DFT results

At the HSE06 level, Dion–Jacobson layered perovskite rubidium calcium niobate shows a net magnetization of 0.00 Bohr magnetons per atom. At the r²SCAN level, In$_{7}$Sc in No. 123 shows an enthalpy of formation of -0.15 eV/atom. According to r²SCAN, Bi$_{5}$Dy$_{4}$Mg in No. 156 (remark: 4f moments left out) has a net magnetization of 0.00 Bohr magnetons per atom. According to r2SCANh, copper thiophosphate in No. 215 has a V/N of 23.1 Å3/atom. As measured, Cu3PS4 (Pmn21) has a volume of 17.52 Å³/atom (diffraction). At the r2SCAN+U+rVV10 level, Br$_{6}$MoTi in No. 84 shows a V/N of 30.5 Å3/atom. At the r2SCANh level, Ca$_{3}$Ge$_{3}$Lu$_{2}$O$_{12}$ garnet shows a theoretical minimum direct energy gap of 4.86 eV, a ρ$_{calc}$ of 5.71 g cm⁻³ and a decomposition energy (negative if stable) of -38 meV/atom. According to r2SCAN+U, Ba$_{3}$O$_{15}$Tl$_{4}$V$_{4}$ in No. 166 has a ρ$_{calc}$ of 6.32 g cm⁻³ and a decomposition energy (negative if stable) of 2 meV/atom. According to r²SCAN, Cu$_{5}$Ge$_{3}$Sr in No. 63 has a theoretical band-gap energy of 0.00 eV.